{"formula": "monoclinic hafnium zirconium molybdenum oxide HfZrMo4O16", "sg": "C2", "case": "(001) biaxial strain, ε = -0.5%", "xc": "PET-OMAD-S (machine-learned potential)", "strain energy per atom [meV/atom]": 0.353, "mean biaxial stress (tension positive) [GPa]": -0.925}
{"formula": "monoclinic Al1 Ga3 Se1 Te3", "sg": "Cm", "case": "biaxially strained by +1% in the (001) plane, cell otherwise fixed", "xc": "rev-vdW-DF2", "strain energy per atom [meV/atom]": 1.453, "mean biaxial stress (tension positive) [GPa]": 0.883}
{"formula": "hexagonal Y3Au2Cd3 intermetallic", "sg": "P-62m", "xc": "DFT (r2SCAN)", "atomic volume [Å³ per atom]": 24.0}
{"formula": "monoclinic S1 Sn1 Te1", "sg": "P2/m", "xc": "DFT-LDA", "DOS near E_F (about ±0.2 eV) [states/eV per atom]": 0.227}
{"formula": "cubic BaYPt4 intermetallic", "sg": "F-43m", "xc": "DFT (PBEsol)", "remark": "without LO-TO splitting", "maximum zone-center phonon frequency (no LO-TO splitting) [cm^-1]": 215}
{"formula": "CrAs2", "sg": "P-6m2", "xc": "hybrid DFT (HSE06)", "E_f [eV per atom]": 0.28}
{"formula": "Hf4Zr2FeAs2", "sg": "Amm2", "case": "-1% uniaxial strain along [010]", "xc": "DFT (r2SCAN)", "maximum distance from Zr to its first-shell neighbors [Å]": 2.555, "mean ε_trans [%]": 0.325}
{"formula": "Co4Pt5Cu", "sg": "P4/mmm", "case": "+1% biaxial strain in the (001) plane", "xc": "GAM", "magnetic moment per atom [μB/atom]": 1.02}
{"formula": "orthorhombic SrPd2In intermetallic", "sg": "Pmma", "case": "(001) biaxial strain, ε = +1%", "xc": "PET-MAD-S 1.6 (machine-learned potential)", "strain energy per atom [meV/atom]": 1.538, "mean biaxial stress (tension positive) [GPa]": 1.061}
{"formula": "tetragonal gold manganese antimonide Au5Mn2Sb", "sg": "I4/mmm", "xc": "PBEsol+DMFT", "largest long-lived d-shell local moment in the paramagnetic state [μB]": 3.883, "largest instantaneous d-shell moment m_inst [μB]": 3.970}
{"formula": "triclinic As3 B3 In1 Sb1", "sg": "P1", "xc": "DFT (r2SCAN)", "G_VRH [GPa]": 67.05, "VRH Young's modulus [GPa]": 162.8, "Poisson's ratio (Hill)": 0.214, "H_V (empirical estimate) [GPa]": 10.12, "longitudinal wave velocity of the polycrystalline aggregate [km/s]": 5.707, "polycrystalline shear wave velocity [km/s]": 3.442}
{"formula": "CuCd2GaSe4", "sg": "Pmn21", "xc": "GW (G0W0@r²SCAN)", "calculated VBM–CBM gap [eV]": 0.95}
{"formula": "TiNbMo5", "sg": "Fmm2", "case": "+1% uniaxial strain along [010]", "xc": "DFT (r2SCAN)", "atomic volume [Å³ per atom]": 16.1}
{"formula": "monoclinic InAu2SnBi intermetallic", "sg": "C2/m", "xc": "MACE-MPA-0 (machine-learned potential)", "atomic volume [Å³ per atom]": 26.1}
{"formula": "Pb5Cd2Se2Te5", "sg": "R3m", "xc": "DFT (r2SCAN)", "directional harmonic mean hole mass ⟨1/m_h*⟩⁻¹ [m_0]": 0.379}
{"formula": "monoclinic P2 S6 Sb1 Tl1", "sg": "P21", "xc": "M05", "calculated minimum direct energy gap [eV]": 3.827, "measured": "band gap 2.34 eV (powder, diffuse reflectance)"}
{"formula": "monoclinic titanium zirconium vanadium telluride TiZrVTe6", "sg": "Cm", "case": "(001) biaxial strain, ε = -0.8%", "xc": "PBEsol+DMFT", "calculated VBM–CBM gap [eV]": 0.00}
{"formula": "tetragonal TiNi4Al5 intermetallic", "sg": "P4/mmm", "case": "(001) biaxial strain, ε = -2%", "xc": "DFT (r2SCAN)", "reflectance at 589 nm [%]": 51.70, "real part of the complex refractive index at 589 nm": 2.474, "optical constant k at λ = 589 nm": 2.902, "real part of the complex refractive index at 193 nm": 1.745, "optical constant k at λ = 193 nm": 2.296}
{"formula": "orthorhombic CH3SiNO", "sg": "Pnma", "xc": "DFT (PBEsol)", "remark": "doubtful", "conduction-band effective mass [m_0]": 1.13}
{"formula": "Mg3RuPd2InGa2", "sg": "Amm2", "xc": "r²SCAN+rVV10+SOC", "E_f [eV per atom]": -0.43}
{"formula": "tetragonal Al2 Se1 Te1 Zr2", "sg": "P4mm", "xc": "hybrid DFT (HSE06)", "DOS near E_F (about ±0.2 eV) [states/eV per atom]": 0.496}
{"formula": "triclinic C5H8BrIN2OSe", "sg": "P-1", "xc": "rVV10", "lowest ω_opt(Γ) (< 0 if imaginary) [cm^-1]": 33.71}
{"formula": "tetragonal Sc4RuCo intermetallic", "sg": "I422", "case": "at a pressure of 4 GPa", "xc": "AM05", "DOS near E_F (about ±0.2 eV) [states/eV per atom]": 1.038}
{"formula": "rhombohedral Al2 Ga3 P4 Sb1", "sg": "R3m", "xc": "DFT (PBEsol)", "K_0 [GPa]": 74}